First-principles data

When an orthorhombic Ti4CN(100) slab in Cmmm (14.1 Å film) is calculated with DFT-PBEsol, the WF is 3.11 eV.
We ran DFT-PBE on the (001) surface of TaNb2C3 in I4/mmm (20.0 Å film) and found that its WF is 3.57 eV.
When an orthorhombic nickel monogermanide(010) slab in Pmmn (5.0 Å film) is calculated with DFT-PBEsol, the WF is 4.24 eV.
When an orthorhombic LaMnSi2(001) slab in Cmcm (6.0 Å film) is calculated with RPBE, the WF is 3.13 eV.
When the (110) surface of HfPdAl in F-43m (4.3 Å film) is calculated with AM05, the WF is 3.61 eV.
Experimentally, TaS2 (P63/mmc) has a work function of 5.6 eV. When a 2D sheet of 3R-tantalum(IV) sulfide in R3m (5 layers) is calculated with PBE+D3(BJ), the WF is 5.97 eV.
When Sn substituting for Sb in a sheet of ScGe2SbSe5 (1 in 4) is calculated with BLYP (remark: doubtful), the WF is 6.15 eV.
We ran HSEsol on a 2D sheet of carbon (remark: doubtful) and found that its WF is 4.36 eV.
In the lab, the (110) surface of W (Im-3m) shows a work function of 5.25 eV ((110) face, clean surface). We ran DFT (LDA) on a wolfram(110) slab (6.8 Å film) and found that its WF is 5.10 eV.
When a 2D sheet of trigonal TiSTe in P3m1 (1 layer) is calculated with DFT (LDA) (remark: doubtful), the WF is 4.93 eV.
When the (110) surface of Al (Fm-3m) is measured, the work function is 4.28 eV (fcc, (110) face). When an aluminium(110) slab (4.3 Å film) is calculated with DFT-PBE, the WF is 4.18 eV.
We ran DFT-r2SCAN on a tetragonal KNi2S2(101) slab in I4/mmm (7.3 Å film) (remark: doubtful) and found that its WF is 4.24 eV.
When the (100) surface of Pd2Ni3 in C2/m (7.4 Å film) is calculated with DFT-PBE, the WF is 4.88 eV.
In the lab, InSe (R3m) shows a work function of 4.5 eV ((001) face, XPS secondary-electron cutoff). We ran DFT-r2SCAN on an orthorhombic indium(II) selenide(010) slab in Pnnm (22.1 Å film) and found that its WF is 4.31 eV.
Experimentally, the (111) surface of Mo (Im-3m) has a work function of 4.36 eV (bcc, single crystal, (111) face). When the (111) surface of Mo in Im-3m (4.5 Å film) is calculated with DFT-PBE (remark: doubtful), the WF is 3.87 eV.
We ran DFT (LDA) on a 2D sheet of PbSnSe3 (remark: doubtful) and found that its WF is 5.62 eV.
We ran DFT-PBE on the (010) surface of FeB-type TiSi in Pnma (9.1 Å film) and found that its WF is 3.91 eV.
We ran PW91 on a tetragonal Pb3Si2C(100) slab in I-4m2 (6.2 Å film) and found that its WF is 3.96 eV.
When a cubic CoFe(110) slab in Pm-3m (8.0 Å film) is calculated with DFT-PBEsol, the WF is 4.98 eV.
When a cubic ordered Mg0.5Cd0.5Ag(110) slab in Fm-3m (7.0 Å film) is calculated with DFT (LDA), the WF is 4.25 eV.
When the (001) surface of rock-salt LuS in Fm-3m (8.0 Å film) is calculated with r2SCAN+D3(BJ)+SOC, the WF is 2.33 eV.
When an orthorhombic PdNiSi2(100) slab in Pmn2_1 (5.1 Å film) is calculated with DFT-PBE, the WF is 4.54 eV.
When a cubic PdSbSe(001) slab in P2_13 (12.6 Å film) is calculated with DFT-PBEsol, the WF is 4.78 eV.
When a 2D sheet of rhombohedral BiNbC2 in R3m (2 layers) is calculated with DFT-PBE (remark: doubtful: the k-points may have missed a band edge, or a crossing of bands), the WF is 5.68 eV.
We ran DFT-r2SCAN on an orthorhombic TiCoSi4(010) slab in Amm2 (3.5 Å film) and found that its WF is 4.67 eV.
We ran DFT-PBE on a hexagonal AuAg(11-20) slab in P-6m2 (10.2 Å film) and found that its WF is 4.51 eV.
When a sheet of ZrSeTe in P-3m1 (2 layers) is calculated with PBE+D3(BJ), the WF is 5.02 eV.
As measured, HfN (Fm-3m) has a work function of 3.7 eV. When a hexagonal hafnium mononitride(11-20) slab in P6_3mc (3.5 Å film) is calculated with DFT-PBEsol, the WF is 3.59 eV.
When a hexagonal Na6SiTe(11-20) slab in P-6m2 (5.3 Å film) is calculated with DFT-PBE (remark: doubtful), the WF is 2.33 eV.
When the (10-10) surface of HfMoP in P-62m (5.9 Å film) is calculated with DFT-PBEsol, the WF is 4.08 eV.
In the lab, TiSi2 (Fddd) shows a work function of 3.95 eV. When the (001) surface of C49 TiSi2 in Cmcm (7.2 Å film) is calculated with DFT-PBEsol, the WF is 4.50 eV.
We ran DFT-PBEsol on a (100) thin film of NiCu (about 8 Å thick ({111} on the underlying cubic axes)) and found that its WF is 5.16 eV.